Calculated properties

1. C (carbon), 2D form, biaxially strained in plane by +2.4%: DFT-PBEsol mean NN distance 1.455 Å, separation of the outermost nuclei along the surface normal 0.000 Å, shortest bond length from C to its first coordination sphere 1.455 Å, distance from C to its farthest first-shell neighbor 1.455 Å
2. CrSBr (chromium sulfur bromide) in Pmmn, #59: HSE03 net magnetization 1.00 μ_B/atom; vs expt.: saturation moment per atom = 0.9167 μB (orthorhombic layered van der Waals, single crystal, in a saturating field, magnetization)
3. Ti2N2O in Cmc21: DFT-PBEsol (remark: without LO-TO splitting) highest phonon wavenumber at q = 0 (without LO–TO splitting) 870 cm⁻¹
4. VMoCo₂Si₂ in P4̄m2, #115, pressurized to 4.5 GPa: SevenNet-l3i5 (machine-learned potential) average volume per atom 13.5 Å³/atom